1. OsSeS in P21/c: r2SCAN cell volume per atom 17.0 Å³/atom
2. CuGa3Ti3 in C2/m: r2SCAN cell volume per atom 15.4 Å³/atom
3. AuBaLaTe3 in Pnma: r2SCAN+rVV10 cell volume per atom 32.8 Å³/atom
4. CuInMg2 in P63/mmc: r2SCAN cell volume per atom 19.1 Å³/atom
5. Co2Y2Zn3 in C2/m: r2SCAN cell volume per atom 17.5 Å³/atom
6. C16H13Cl5CoN4 in P-1: r2SCAN+rVV10 cell volume per atom 11.4 Å³/atom
7. Co4PtZr in F-43m: r2SCAN cell volume per atom 13.1 Å³/atom
8. LiAgMgCl4 in Imma: r2SCAN cell volume per atom 22.0 Å³/atom
9. ClIInRb in R3m: r2SCAN+rVV10 cell volume per atom 38.8 Å³/atom
10. AlZnZr4 in I422: r2SCAN cell volume per atom 20.4 Å³/atom
11. MgUB2O7 in Pbcm: r2SCAN cell volume per atom 12.9 Å³/atom; vs measured: volume 12.82 Å³/atom (diffraction)
12. Ba2Ge3PdPt4 in P-4m2: r2SCAN cell volume per atom 20.9 Å³/atom
13. LaSb3 in C2/m: r2SCAN+rVV10 cell volume per atom 29.9 Å³/atom
14. AsNiO4Tl in R-3: r2SCAN+U cell volume per atom 15.5 Å³/atom
15. In2Sr2Zn in Amm2: r2SCAN cell volume per atom 29.9 Å³/atom
16. Ni2PtSn in P4/mmm: r2SCAN cell volume per atom 13.9 Å³/atom